{"formula": "TiNi2O4", "sg": "No. 65", "xc": "r²SCAN+U", "magnetic moment [μB/atom]": 0.00}
{"formula": "KRbCl2", "sg": "No. 225", "measured": "K0.5Rb0.5Cl (alloy, rock salt, Fm-3m): density 2.434 g/cm³ (300 K, X-ray density)", "xc": "r2SCAN meta-GGA", "density [g/cm³]": 2.83, "energy above competing phases [meV/atom]": 43, "cohesive energy [eV/atom]": 3.24}
{"formula": "AuCl3", "sg": "No. 14", "measured": "formation enthalpy -118 kJ/mol (298 K)", "xc": "r²SCAN+D4", "formation energy [eV/atom]": -0.45}
{"formula": "tetragonal BiLaOS2", "measured": "band gap 1.1 eV (layered BiS2-type, ceramic, 300 K, ultraviolet photoemission)", "xc": "r²SCANh", "computed least direct gap [eV]": 1.40, "density [g/cm³]": 6.18, "energy above competing phases [meV/atom]": -5}
{"formula": "CeSiO4", "sg": "I41/amd", "xc": "r2SCAN meta-GGA", "density [g/cm³]": 5.06, "energy above competing phases [meV/atom]": 22, "cohesive energy [eV/atom]": 6.68}
{"formula": "GdNi2P2", "sg": "I4/mmm", "xc": "r2SCAN meta-GGA", "shear modulus [GPa]": 91, "Young's modulus [GPa]": 229}
{"formula": "FeCsSiO4", "sg": "No. 216", "xc": "r2SCAN meta-GGA", "volume [Å³/atom]": 18.6}
{"formula": "CrLiGe2O6", "sg": "No. 15", "xc": "r2SCAN meta-GGA", "density [g/cm³]": 4.73, "cohesive energy [eV/atom]": 5.04}
{"formula": "Sr2MgMn2P2O2", "sg": "I4/mmm", "xc": "r2SCAN meta-GGA", "largest atomic moment [μB]": 3.74, "magnetisation [T]": 0.00, "lead of parallel spins over the best other order [meV per magnetic atom]": -567}
{"formula": "ThCrO3", "sg": "No. 62", "xc": "r²SCAN+U", "largest atomic moment [μB]": 2.96, "magnetisation [T]": 0.00, "lead of parallel spins over the best other order [meV per magnetic atom]": -21}
{"formula": "CsRbLu2O4", "sg": "P63/mmc", "xc": "HSE06 hybrid DFT", "formation energy [eV/atom]": -2.70}
{"formula": "MoCuCl4", "sg": "No. 148", "xc": "r²SCAN+rVV10", "formation energy [eV/atom]": -0.98}
{"formula": "AlRaGeH", "sg": "No. 31", "xc": "r²SCANh", "formation energy [eV/atom]": -0.54}
{"formula": "PbRuGd", "sg": "No. 189", "xc": "r2SCAN meta-GGA", "formation energy [eV/atom]": -0.30}
{"formula": "Hf3Ir3Ge2", "sg": "Cmcm", "xc": "r2SCAN meta-GGA", "volume [Å³/atom]": 17.5}
{"formula": "VF2", "sg": "I41/amd", "measured": "VF2 (P42/mnm): volume 12.44 Å³/atom (diffraction)", "xc": "r²SCAN+U", "volume [Å³/atom]": 15.4}